| formula | symmetry | system | theory | remark | magnetic moment per atom [μ_B/atom] | measured |
|---|---|---|---|---|---|---|
| cubic NiHg | Pm3̄m, No. 221 | same cell size and shape as AuNi | r²SCAN+rVV10 | - | 0.00 | - |
| hexagonal InNi₃ | - | - | r2SCAN | - | 0.22 | - |
| tetragonal MnNiRhTa | I4̄m2, No. 119 | - | r²SCAN+rVV10 | not the ground state | 0.94 | - |
| cubic GaCoMn₂ | F4̄3m, No. 216 | under biaxial strain of +1.2% in the (001) plane | HSE06 | - | 2.44 | unstrained GaCoMn2 (F-43m): saturation moment per atom 0.5125 μB (polycrystal, 5 K, SQUID VSM magnetisation) |
| orthorhombic Pd₂AuNi₃Cr₂ | Fmmm, No. 69 | - | BEEF-vdW | - | 0.70 | - |
| Fe2O3 | R-3c | - | BEEF-vdW | - | 0.40 | saturation moment per atom 0.002 μB (α (hematite), in a saturating field, along perpendicular to [111], weak ferromagnetic moment of canted antiferromagnet) |
| TiPdNiGa | F-43m | on the lattice of TiPdNiAl | HSE06 | - | 0.08 | - |
| TiCrNiAl | F-43m | - | LAK | - | 1.25 | - |
| La2Co2O3S2 | I4/mmm | - | WC | not the ground state | 0.64 | - |
| monoclinic GdSiO | C2/m, No. 12 | - | TM | - | 0.00 | - |
| monoclinic AgCo₂Zr₂ | C2/m, No. 12 | - | HSE06 | doubtful: it relaxed to a cell whose proportions differ from the given one's by over 8% | 0.26 | - |
| tetragonal In₂Mn | P4/mmm, No. 123 | - | HSE06 | - | 1.26 | - |
| tetragonal Zn₂RhGd₃ | P4/mmm, No. 123 | - | r2SCAN | - | 3.68 | - |
| MgVI4 | R-3m | +1.2% uniaxial strain along [11-20] | rVV10 | - | 0.50 | - |
| CaInVF6 | P312 | -0.75% uniaxial strain along [0001] | HSE06 | - | 0.22 | - |
| ZrMn2O6 | P-31m | - | SCAN+rVV10 | not the ground state | 0.67 | - |
| rhombohedral GaCo₃Mg₂ | R3̄m, No. 166 | (0001) plane strained biaxially by +2%, remaining dimensions unchanged | PBEsol | - | 0.61 | - |
| tetragonal CoSc₂Mg₂ | I4/mmm, No. 139 | - | vdW-DF-cx | - | 0.14 | - |
| Mg2Sc2MoWO8 | C2/m | - | optB86b-vdW | not the ground state; doubtful: the run may have ended in a false, metastable or unconverged electronic or spin state | 0.01 | - |
| tetragonal Ga₂Co₂LaB | P4/mmm, No. 123 | shear strain of +3.38% between the [100] and [001] directions | PBEsol+SOC | - | 0.24 | - |
| orthorhombic Pt₂Nb₃V₃ | Pmm2, No. 25 | same cell size and shape as Ta₃Nb₃Pt₂ | PBEsol | - | 0.13 | - |
| tetragonal Bi₂TmO₄Br | P4/mmm, No. 123 | - | r2SCAN | - | 0.25 | - |
| B2 CoSi | - | - | r²SCAN+rVV10 | - | 0.46 | - |
| monoclinic Ag₃Ti₂ | C2/m, No. 12 | - | HSE06 | - | 0.74 | - |
| tetragonal Fe2B | I4/mcm | - | v2-sregTM | - | 1.39 | saturation moment per atom 1.28 μB (Al2Cu type, bulk magnetic measurements) |
| tetragonal AgMnSc₂C | P4/mmm, No. 123 | - | r2SCAN | - | 0.00 | - |
| LaFe2 | Fd-3m | - | PBEsol+SOC | - | 1.11 | - |
| RhO2F6 | P-1 | at 8 GPa | PBEsol+SOC | - | 0.17 | - |
| PrIrPt | Imma | - | MS-PBEl | - | 0.73 | - |
| Mo2Ru3Ni | P-6m2 | +2.25% shear strain between [11-20] and [1-100] | HSE06 | - | 0.16 | - |
| hexagonal NdHI₂ | P6₃/mmc, No. 194 | shear strain of +2.25% between the [112̄0] and [0001] directions | r²SCAN+D3(BJ) | doubtful: the cell isn't fully relaxed | 0.75 | - |
| tetragonal Bi₂Mn₂Ba | I4/mmm, No. 139 | at 2 GPa | PBEsol | - | 0.00 | - |